Task: estimate the LDA result for monoclinic CrFeBr4 (space group Cm).
Answer: calculated bandgap 0.00 eV

Q: What does MACE-MPA-0+D3(BJ) (machine-learned potential) give for monoclinic InScAl2O6 (space group Cm)?
A: The softest optical mode frequency at q = 0 (negative if unstable) is 90.85 cm-1.

Q: What does optB86b-vdW give for hexagonal AlB3N4 (space group P-6m2) (at 1 GPa)?
A: The cell volume per atom is 10.4 Å3/atom.

Task: estimate the WC result for monoclinic SrMn2O4 (space group C2/c).
Answer: directional harmonic mean hole mass ⟨1/m_h*⟩⁻¹ 2.165 m_0 and maximum atom-resolved spin moment 3.570 μ_B

Task: estimate the PBEsol result for tetragonal LaYAl2O6 (space group I-42m) (under uniaxial strain of +1.6% in the [100] direction).
Answer: cell volume per atom 10.5 Å3/atom

Task: estimate the r2SCAN result for Ba3WO6 (space group Fm-3m).
Answer: calculated bandgap 3.12 eV

Q: What does PBE give for SiHfO4 (space group P4/nbm)?
A: The cell volume per atom is 9.8 Å3/atom.
Measurements on SiHfO4 (I41/amd) find a volume of 10.73 Å³/atom (diffraction).

Task: estimate the WC result for tetragonal LiMg (space group P4/mmm) (lattice fixed to that of LiBi).
Answer: near-Fermi-level density of states (DOS, window half-width ≈ 0.2 eV) 0.434 states/eV per atom and mean carrier speed at the Fermi energy 9.376 10⁵ m/s

Task: estimate the MACE-MPA-0 (machine-learned potential) result for tetragonal InAuO (space group P4222).
Answer: softest optical mode frequency at q = 0 (negative if unstable) -51.36 cm-1

Q: What does r2SCAN give for cubic CdNiO2 (space group Fd-3m)?
A: The maximum atom-resolved spin moment is 1.648 μ_B.

Task: estimate the optB88-vdW result for tetragonal Pb3SnS4 (space group P4/mmm) (+2.4% (110) biaxial strain).
Answer: ΔE vs. the undeformed cell 12.36 meV/atom and avg. in-plane stress (+ = tension) 3.040 GPa

Task: estimate the PBEsol result for tetragonal Pb2SnTiO6 (space group P4/mmm) (at 2 GPa).
Answer: relative volume variation -1.102 %